Q: What does r2SCANh give for Ba2TiSnO6 (Pmm2) (+1.5% biaxial strain in the (001) plane, other dimensions held)?
A: The calculated band gap is 2.85 eV.

Task: estimate the PBEsol result for SnGeO$_{4}$ (Cmmm) (+1.8% shear strain between [001] and [010]).
Answer: energy relative to the unstrained cell 0.846 meV/atom and shear stress 1.379 GPa

Q: What does PET-OMat-S (machine-learned potential) give for Nb$_{2}$Ti$_{2}$CN$_{3}$ (Cmmm) (-2.25% uniaxial strain along [001])?
A: The volume is 10.5 Å³/atom.

Q: What does PBE+D3(BJ) give for Si2Bi2O (I4/mmm) (at 2 GPa)?
A: The volume is 28.4 Å³/atom.

Task: estimate the PBE result for ZrS (P4/nmm) (+2% biaxial strain in the (100) plane).
Answer: volume 18.3 Å³/atom
In experiments on unstrained ZrS (P4/nmm), the volume is 19.88 Å³/atom (diffraction).

Task: estimate the SevenNet-0 (machine-learned potential) result for Mn$_{3}$PtNi$_{2}$Sb$_{3}$ (P3m1).
Answer: elastic constant C44 22.26 GPa

Task: estimate the SevenNet-l3i5 (machine-learned potential) result for BaCdOSe (Pm).
Answer: volume 24.9 Å³/atom

Task: estimate the LDA result for Sc6CoTe2 (P-62m).
Answer: density of states within about 0.2 eV of the Fermi level 1.208 states/eV per atom

Q: What does PBEsol give for PtNiGe$_{2}$ (Pmn2$_{1}$) (+0.5% biaxial strain in the (001) plane)?
A: The density of states within about 0.2 eV of the Fermi level is 0.312 states/eV per atom, the energy relative to the unstrained cell is 0.375 meV/atom and the mean in-plane stress, positive in tension is 1.044 GPa.

Q: What does PBEsol give for La3Pt3As4 (I-43d)?
A: The density of states within about 0.4 eV of the Fermi level is 0.785 states/eV per atom.

Task: estimate the MACE-MPA-0 (machine-learned potential) result for TiInO$_{3}$ (R3c).
Answer: volume 11.8 Å³/atom

Task: estimate the SevenNet-l3i5 (machine-learned potential) result for Rb$_{2}$TaNbO$_{6}$ (Pmm2).
Answer: formation energy -2.51 eV/atom